Band gap, by material and method

La3AgGeS7 (P63): lab: 2.5 eV (hexagonal) | calculated: r²SCANh 2.85 eV; PBEsol 1.83 eV; TPSS 2.05 eV; HSE06@PBE 3.41 eV; HSE06 2.81 eV; LDA 1.83 eV; r²SCAN 2.29 eV; PBE 1.99 eV
KSbS2 (C2/c): lab: 1.67 eV (polycrystal, 300 K, database entry flagged as not calculated) | calculated: r²SCAN+rVV10 1.70 eV; LDA 1.42 eV; vdW-DF-cx 1.43 eV; HSE06 2.21 eV; PBE 1.61 eV; PBEsol 1.36 eV; r²SCAN 1.82 eV; AM05 1.57 eV
Mg3Al2Si3O12 garnet: lab: 8.7 eV (pyrope, 300 K, normal-incidence specular reflectance) | calculated: r²SCAN 6.04 eV; HSE06 7.06 eV; r²SCAN with spin-orbit coupling, on the r²SCAN structure 6.04 eV; LC-ωPBE, on the r²SCAN structure 12.82 eV; PBEsol 5.03 eV; LDA 5.33 eV; revPBE+D3 5.24 eV; PBE0 7.83 eV
BiSeBr (Pnma): lab: 1.54 eV (optical gap, light polarised E perpendicular to c); 1.5 eV (optical gap, light polarised E parallel to c) | calculated: PBEsol 1.42 eV; an optimally tuned hybrid with spin-orbit coupling 1.85 eV; HSE06 2.20 eV; GW (G₀W₀@r²SCAN) 2.45 eV; LDA 1.36 eV; r²SCAN 1.94 eV; r²SCAN+rVV10 1.87 eV; G0W0 with spin-orbit coupling 1.73 eV
Cr3Si-type V3As: lab: 0 eV (A15, a metal, no gap) | calculated: MS1 0.00 eV; revTPSS 0.00 eV; PBEsol 0.00 eV; optB88-vdW 0.00 eV; B3LYP 0.00 eV; LDA 0.00 eV; PBE 0.00 eV; HISS 0.00 eV
Pu2C3-type Th2C3: lab: 0 eV (a metal, no gap) | calculated: PBEsol 0.00 eV; r²SCAN 0.00 eV
NbRuB (Pmma): lab: 0 eV (a metal, no gap) | calculated: r²SCAN+rVV10 0.00 eV; r²SCAN 0.00 eV
CeZn (Pm-3m): lab: 0 eV (CsCl type, a metal, no gap) | calculated: r²SCAN 0.00 eV
γ-CuI (F-43m): lab: 2.95 eV (sphalerite, 298 K, direct); 3.0 eV; 3.06 eV (sphalerite, 298 K) | calculated: r²SCAN 1.67 eV; GW (G₀W₀@PBEsol) 1.91 eV; HSE06 2.67 eV; LDA 1.09 eV; PBEsol 1.17 eV; PBE 1.08 eV; PBE0 3.27 eV; mBJ 2.34 eV
BaGe3 (P63/mmc): lab: 0 eV (P63/mmc, a metal, no gap) | calculated: PBEsol+D3(BJ) 0.00 eV; r²SCAN 0.00 eV; PBEsol 0.00 eV; LDA (VWN) 0.00 eV; LDA 0.00 eV; r²SCAN+D3(BJ) 0.00 eV; PBE 0.00 eV; r²SCAN+rVV10 0.00 eV
AlB2-type MgB2 (P6/mmm): lab: 0 eV (a metal, no gap) | calculated: r²SCAN+D4 0.00 eV; r²SCAN 0.00 eV; vdW-DF3-opt2 0.00 eV; mBEEF 0.00 eV; r²SCAN+SOC 0.00 eV; GW (G₀W₀@PBE) 0.00 eV; HSE06 0.00 eV; r²SCAN+rVV10 0.00 eV
bcc Fe: lab: 0 eV (a metal, no gap) | calculated: HSE06 0.00 eV; PBE 0.00 eV; optB88-vdW 0.00 eV; PBEsol 0.00 eV; rVV10 0.00 eV; r²SCAN 0.00 eV; MVS 0.00 eV; LDA 0.00 eV
Y2Ti2O5S2 (I4/mmm): lab: 1.9 eV | calculated: HSEsol 1.75 eV; PBE 0.80 eV; GW (G₀W₀@r²SCAN) 2.59 eV; LDA 0.57 eV; HSE06 1.97 eV; r²SCAN 1.14 eV; DD-RSH-CAM with spin-orbit coupling 2.63 eV; PBEsol 0.67 eV
wurtzite ZnO: lab: 3.35 eV (300 K); 3.44 eV (0 K, direct); 3.3 eV (adamantine, 300 K) | calculated: mBJ 2.60 eV; PBE+D3(BJ)+U 1.43 eV; RPBE+D3 0.81 eV; GW (G₀W₀@PBEsol) 2.05 eV; PBE0 3.19 eV; LDA 0.74 eV; an optimally tuned hybrid with spin-orbit coupling, on the r²SCAN structure 3.22 eV; PBEsol 0.69 eV
CeCo9Si4 (I4/mcm): lab: 0 eV (a metal, no gap) | calculated: r²SCAN 0.00 eV; PBEsol 0.00 eV
SrNbO2N (I4/mcm): lab: 1.8 eV (perovskite, powder, UV-vis diffuse reflectance spectroscopy) | calculated: r²SCAN 0.61 eV; MS2 0.53 eV; revPBE0 2.08 eV; vdW-DF3-opt2 0.35 eV; vdW-DF 0.28 eV; PBEsol 0.32 eV; HSE06 1.39 eV